First-principles data

brannerite-type ZnV2O6 (C2/m); PBEsol; volume: 10.8 Å³ per atom [observed: ZnV2O6 (C2): volume 11.07 Å³/atom (diffraction)]